Calculated properties

Compound & Space group & Case & Functional & Remark & Result & observed \\
\hline
monoclinic Ge₃SiSn₄ & Cm & +0.5% uniaxial strain along [001] & SevenNet-0+D3(BJ) (machine-learned potential) & - & volume 28.4 Å³/atom & - \\
monoclinic BrClILa & Pm & +2.25% shear strain between [100] and [010] & DFT-HSE06 & - & mean distance to the nearest neighbour 3.068 Å; shortest distance from La to its first shell of neighbours 2.916 Å; longest distance from La to its first shell of neighbours 3.540 Å & - \\
hexagonal Al₃CoGe₂Nb₃ & P6̄2m & - & r²SCAN+rVV10 & - & density of states within about 0.2 eV of the Fermi level 0.379 states/eV per atom & - \\
monoclinic AuBi₃Ni & P2₁/m & - & PBEsol+SOC & - & density of states within about 0.2 eV of the Fermi level 0.462 states/eV per atom & - \\
monoclinic Ag₂Al₃Cu & Pm & - & DFT-PBEsol & - & resistivity at 300 K 10.8 μΩ cm & - \\
hexagonal NRe₃ & P6̄m2 & - & rMS-RPBEl & - & formation energy 0.08 eV/atom & - \\
orthorhombic CTa₂ & Pnnm & - & DFT-HSE06 & - & theoretical band gap 0.00 eV & CTa2 (hexagonal L'3 type, P63/mmc): band gap 0 eV (a metal, no gap) \\
Cu2GeS3 & Imm2 & -2.25% uniaxial strain along [010] & DFT-r2SCAN & - & volume 18.1 Å³/atom & - \\
hexagonal GeNTi₂ & P6₃/mmc & - & HSE03+SOC & - & theoretical band gap 0.00 eV & - \\
tetragonal Al₅Co₄Pt & P4/mmm & - & MACE-MPA-0 (machine-learned potential) & - & elastic constant C44 117.2 GPa; Poisson's ratio (Hill average) 0.302; longitudinal speed of sound in a polycrystal 6.324 km/s; transverse speed of sound in a polycrystal 3.366 km/s; elastic Debye temperature 486.7 K & - \\
monoclinic BiInS₃ & C2/m & - & r²SCAN+D3(BJ) & - & hole mass (harmonic mean over directions) 0.795 m_e & - \\
rhombohedral BGaP₂ & R3m & +1% biaxial strain in the (0001) plane & r²SCAN50 & - & theoretical smallest direct gap 4.293 eV & - \\
rhombohedral Al₂GaInN₄ & R3m & -3.6% biaxial strain in the (0001) plane & DFT-r2SCAN & - & lattice constant a 3.101 Å; lattice constant c 32.38 Å; density 5.439 g/cm³; mean distance to the nearest neighbour 1.907 Å; shortest distance from Ga to its first shell of neighbours 1.904 Å; longest distance from Ga to its first shell of neighbours 1.927 Å & - \\
Sc2NbPt6Ni3 & C2/m & - & DFT-r2SCAN & - & formation energy -0.85 eV/atom & - \\
MgYIr2In2 & P-3m1 & - & SevenNet-0 (machine-learned potential) & doubtful: it relaxed to a cell whose proportions differ from the given one's by over 8% & volume 19.7 Å³/atom & - \\
L10 FeNi & P4/mmm & -3% uniaxial strain along [100] & optPBE-vdW & - & density of states within about 0.2 eV of the Fermi level 0.658 states/eV per atom; mean Fermi velocity 4.390 10⁵ m/s; spin polarisation near the Fermi level -36.48 %; largest spin moment on one atom 2.575 μB; uniaxial stress, positive in tension -9.105 GPa & unstrained FeNi (alloy, Fm-3m): ordered moment 2.6 μB (for Fe, neutron diffuse scattering) \\
hexagonal C₃MoTaW & P6̄ & - & vdW-DF3-opt2 & - & density of states within about 0.2 eV of the Fermi level 0.395 states/eV per atom & - \\
monoclinic SSb₂SeTe & P2₁/m & +2% biaxial strain in the (010) plane & r²SCAN+D3(BJ) & without LO-TO splitting & highest zone-center phonon 272 cm-1 & - \\
tetragonal Ba₂O₅Sc₂ & P4/mmm & at 3 GPa & CHGNet 0.3.0 (machine-learned potential) & without LO-TO splitting & highest zone-center phonon 673 cm-1 & - \\
Ca4BiTe2Br & I4/mmm & at 1 GPa & DFT-r2SCAN & - & volume 31.4 Å³/atom & - \\
tetragonal PbTiO3 & P4mm & +1.5% uniaxial strain along [110] & DFT-r2SCAN & - & volume 12.9 Å³/atom & unstrained PbTiO3 (P4mm): volume 12.67 Å³/atom (158 K, diffraction) \\
monoclinic BiS₃Sb₂Sc₆ & C2/m & - & DFT-HSE06 & - & density of states within about 0.4 eV of the Fermi level 0.369 states/eV per atom; highest zone-centre vibration of the computed cell 301.8 cm⁻¹; energy of mixing from Sc2BiS and Sc2SbS in the R-3m structure 1.266 meV/atom & - \\
tetragonal CCr₂LaSi₂ & P4/mmm & +0.5% uniaxial strain along [001] & rMS-RPBEl & - & density of states within about 0.2 eV of the Fermi level 0.557 states/eV per atom; energy relative to the unstrained cell 0.314 meV/atom; uniaxial stress, positive in tension 1.345 GPa & - \\
CdZn2S2Se & Imm2 & - & LDA (VWN) & - & theoretical band gap 0.98 eV & - \\
tetragonal AlIr₂YZr & I4̄m2 & +2.4% uniaxial strain along [001], other dimensions held & DFT-HSE06 & - & density of states within about 0.2 eV of the Fermi level 0.556 states/eV per atom; energy relative to the unstrained cell 8.251 meV/atom; uniaxial stress, positive in tension 5.386 GPa & - \\
monoclinic C₄CaN₄S₄Sn & C2 & on the lattice of CaPbC4N4S4 & DFT-r2SCAN & - & lowest optical phonon at the zone centre (negative if imaginary) 32.29 cm⁻¹ & - \\
orthorhombic Ba₄SSe₃ & Cmmm & -1.2% biaxial strain in the (100) plane & DFT-r2SCAN & - & lowest optical phonon at the zone centre (negative if imaginary) 53.98 cm⁻¹; mean electronic relative permittivity 4.701; long-wavelength refractive index (mean over directions) 2.168 & - \\
tetragonal Ag₂GaY₃ & P4/mmm & - & DFT-HSE06 & - & theoretical band gap 0.00 eV & - \\
DyCu3Ga2 & P6/mmm & - & DFT-r2SCAN & - & magnetic moment 0.81 μB/atom & - \\
Ru2Ge3 & P-4c2 & - & DFT-PBEsol & - & volume 15.1 Å³/atom & volume 14.76 Å³/atom (diffraction) \\
K4Na2AsP & P-6m2 & - & DFT-PBEsol & without LO-TO splitting & highest zone-center phonon 171 cm-1 & - \\
L12 Pd₃Ti & - & +1% biaxial strain in the (001) plane & MEAM (force field) & - & energy relative to the unstrained cell 1.087 meV/atom; mean in-plane stress, positive in tension 1.121 GPa & - \\